Computed values

compound	space group	system	functional	remark	result	experiment
gadolinium copper oxide Gd2CuO4	I4/mmm	-	r²SCAN	-	binding energy per atom relative to free atoms 6.20 eV/atom	-
1T-VCl2	-	-	GGA-PBE	-	cell parameter along the c axis 6.888 angstrom	a = 3.601, c = 5.835 Å (CdI2 type)
orthorhombic SmAlO3	-	-	revTPSS	-	shear modulus (isotropic average) 118 GPa; Young's modulus (isotropic average) 293 GPa; effective isotropic Poisson ratio 0.243; C11 312 GPa; C12 94.1 GPa; C13 111 GPa	shear modulus 123 GPa (perovskite, isotropic aggregate value)
C15 LuAl2	-	-	PET-OMATPES (a learned potential that was trained on r2SCAN), at its own relaxed structure and not DFT's	-	ΔEf -0.53 eV/atom	-
Hf-Ag compound HfAg	P4/nmm	-	GGA-PBEsol	-	a 3.398 angstrom; cell parameter along the c axis 6.521 angstrom	-
CsIO3	R3m	-	r2SCAN+rVV10, corrected for spin-orbit coupling	-	ΔEf -1.08 eV/atom	CsIO3 (phase not stated): formation enthalpy -525.9 kJ/mol (298 K)
molybdenum germanide Mo5Ge3	P6_3/mcm	-	revPBE	-	ΔEf 0.01 eV/atom	-
dysprosium vanadium oxide DyVO4	I4_1/amd	with r2SCAN cell and atomic positions	an optimally tuned hybrid	4f levels left out	calculated lowest direct bandgap 5.15 eV	optical gap 3.72 eV (roughly, at an unstated temperature, by diffuse reflectance, on a polycrystal)
barium gadolinium zinc oxide BaGd2ZnO5	Pnma	-	HSE06+D3	-	ΔEf -3.03 eV/atom	-
lithium gallium oxide LiGaO2	Pna2_1	-	PBE0	-	K0 94 GPa	-
double perovskite Cs2NaFeCl6	Fm-3m	-	HSEsol	-	a 10.254 angstrom	a = 10.34 Å (300 K, diffraction)
half-Heusler ErPdSb	-	-	r2SCAN+rVV10	-	shear modulus (isotropic average) 51.7 GPa; Young's modulus (isotropic average) 133 GPa; effective isotropic Poisson ratio 0.288; C11 166 GPa; C12 73.6 GPa; C13 73.6 GPa	Young's modulus 123 GPa (half-Heusler, polycrystal, PEM)
yttrium nickel carbide YNiC2	Amm2	-	rVV10	-	ΔEf -0.33 eV/atom	-
lanthanum cobalt germanide LaCoGe3	I4mm	-	rVV10	-	volume per atom 19.5 Å^3/atom	volume 18.67 Å³/atom (diffraction)
strontium tin selenide SrSn2Se4	Fdd2	-	vdW-DF3-opt2	it relaxed far from the starting structure	ΔEf -0.84 eV/atom	-
spinel Co3O4	-	-	r2SCANh	in its own antiferromagnetic order	total magnetic moment per atom 0.00 μ_B/atom	-
Heusler Ru2MnSi	-	-	revTPSS	-	Mn spin moment 2.92 μB	-
HoRh2	Fd-3m	-	revTPSS	-	ΔEf -0.72 eV/atom	-
Hf-Au compound HfAu	P4/nmm	-	B3LYP	-	volume per atom 20.2 Å^3/atom	-
Na2MoO4	Fd-3m	on the r2SCAN+rVV10 structure	r²SCAN	-	ε∞ 2.83	-
AsSeI	P2_1/c	geometry optimized at the r²SCAN+rVV10 level	r2SCAN0	-	calculated E_gap 2.88 eV	-
potassium niobium oxide KNb3O8	Cmcm	-	HSEsol	-	volume per atom 14.8 Å^3/atom	volume 14.91 Å³/atom (diffraction)
Cs3Sb2I9	P-3m1	-	r2SCAN+D4	-	ΔEf -1.02 eV/atom	-
perovskite RbMnF3	-	with r2SCAN cell and atomic positions	HSE	on the structure from r²SCAN	ε∞ 2.26	electronic permittivity 2.1 (300 K, infrared reflectivity)
Pb3(B3O7)(NO3)	Pnma	-	vdW-DF-cx	-	a 10.346 angstrom; lattice constant b 8.038 angstrom; cell parameter along the c axis 11.038 angstrom	a = 10.348, b = 7.891, c = 11.212 Å (293 K, diffraction, on the paper's own axes)
α-BeH2	Ibam	with r2SCAN cell and atomic positions	RPA	-	ΔEf -0.13 eV/atom	BeH2 (phase not stated): formation enthalpy -4.6 kcal/mol (298.15 K)
alpha-Sb5O7I	-	-	BLYP	it relaxed far from the starting structure	ΔEf -1.21 eV/atom	-
Cr3C2	Pnma	-	rev-vdW-DF2	-	ΔEf -0.18 eV/atom	formation enthalpy -87.8 kJ/mol (orthorhombic, 298 K)
Na2Ga2GeS6	Fdd2	-	HSE06+D3	-	calculated E_gap 4.01 eV	band gap 3.1 eV
BSb	F-43m	-	BLYP	-	calculated E_gap 0.99 eV	-
cadmium antimonide CdSb	Pbca	-	r²SCAN	-	shear modulus (isotropic average) 21.7 GPa; Young's modulus (isotropic average) 56.1 GPa; effective isotropic Poisson ratio 0.296; C11 68.2 GPa; C13 29.6 GPa; C33 74.3 GPa	-
Cu3SbSe4	I-42m	-	optB88-vdW	-	volume per atom 23.4 Å^3/atom	volume 22.59 Å³/atom (diffraction)